Computed values

CoSn2 in Fm-3m by MACE-MPA-0 (machine-learned potential) -> volume per atom 19.6 Å³/atom; vs observed: CoSn2 (I4/mcm): volume = 18.42 Å³/atom (diffraction)
MoAg8 in I4/mmm by PBEsol -> transverse wave speed c_T in a polycrystalline solid 1.689 km/s, Debye temperature from elastic constants 221.9 K
NbCoMo4 in Cmm2 by HSE06 -> softest optical mode frequency at q = 0 (negative if unstable) -47.41 cm^-1
LuCoPO in P4/nmm, -0.75% biaxial strain in the (001) plane by PBEsol (remark: without LO-TO splitting) -> maximum zone-center phonon frequency (no LO-TO splitting) 578 cm^-1
CaLa₂ZrO₆ in R3̄, No. 148 by SG4 -> computed minimum direct energy gap 4.253 eV
Mg₂HfZr₇Zn₂ in I4mm, No. 107, ε_[001] = +3%, uniaxial by PBEsol -> computed E_g 0.00 eV
Ta₂IrCo₃ in R3̄m, No. 166 by LDA -> total magnetic moment per atom 0.28 μB per atom
NbAu₄ in I4/m, No. 87 by HSE06 -> computed E_g 0.00 eV
MgTiO₃ in R3c, No. 161, in the MgSnO₃ lattice by SOGGA11-X -> computed E_g 7.17 eV; vs observed: unstrained MgTiO3 (R-3): band gap = 3.7 eV (298 K)
laitakarite (Bi₄Se₃), ε_[11̄00] = -1.5%, uniaxial by r²SCAN+D3(BJ) -> lattice constant a 4.225 Å, c-axis length 41.10 Å, mass per unit volume 8.330 g/cm³, mean nearest-neighbour distance 2.935 Å, minimum first-shell coordination distance d_min of Se 2.870 Å, largest Se–ligand distance in the first coordination shell 3.082 Å; vs observed: unstrained Bi4Se3 (hexagonal axes, R-3m): a = 4.27, c = 40 Å (single crystal, X-ray diffraction)
MgTiAuPd in F4̄3m, No. 216 by rVV10 -> C44 55.69 GPa, ν (Hill average) 0.354, polycrystalline longitudinal elastic wave velocity v_l 4.325 km/s, transverse wave speed c_T in a polycrystalline solid 2.056 km/s, Debye temperature from elastic constants 267.6 K
InGa₃PAs₃ in R3m, No. 160, ε_[11̄00] = +1%, uniaxial by r2SCAN -> average lateral strain -0.225 %
K₂PbSnBi₂ in P3m1, No. 156 by PET-OMat-S (machine-learned potential) -> softest optical mode frequency at q = 0 (negative if unstable) 23.36 cm^-1
InNbO₄ in Cmcm, No. 63 by r²SCAN+D3(BJ) -> E_f -2.38 eV atom⁻¹
Na₂SnZrSe₃S in Pm, No. 6 by r2SCAN -> E_f -1.28 eV atom⁻¹
PtSeSO8 in Cm, +1.6% biaxial strain in the (010) plane by rev-vdW-DF2 -> elastic strain energy 1.190 meV atom⁻¹, mean in-plane normal stress in the tension-positive convention 0.725 GPa
Lu3Zr in Pm-3m by MACE-MPA-0 (machine-learned potential) -> E_f 0.06 eV atom⁻¹
HfPdZn₂ in P4/mmm, No. 123 by HISS -> computed E_g 0.00 eV
Ba₃Ti₂S₇ in I4/mmm, No. 139, under 0.5 GPa pressure by r2SCAN -> softest optical mode frequency at q = 0 (negative if unstable) -104.2 cm^-1
Ta₂Se in P4/nmm, No. 129, ε_[100] = +1.6%, uniaxial by r²SCAN+D3(BJ) -> volume per atom 18.8 Å³/atom; vs observed: unstrained Ta2Se (P4/nmm): volume = 18.67 Å³/atom (diffraction)
Al₄Ga₂SbAs₅ in R3, No. 146 by HSE06 -> E_f -0.50 eV atom⁻¹
Na₂Ag₂Al in Immm, No. 71 by r2SCAN -> volume per atom 23.0 Å³/atom
rocksalt LaO in Fm3̄m, No. 225, (001) biaxial strain, ε = +1.5% by HISS+SOC -> computed E_g 0.00 eV; vs observed: unstrained LaO (NaCl type, Fm-3m): band gap = 0 eV (metallic, no gap)
Al₃InS₄Se₂ in Cm, No. 8 by HSE06 -> E_f -1.02 eV atom⁻¹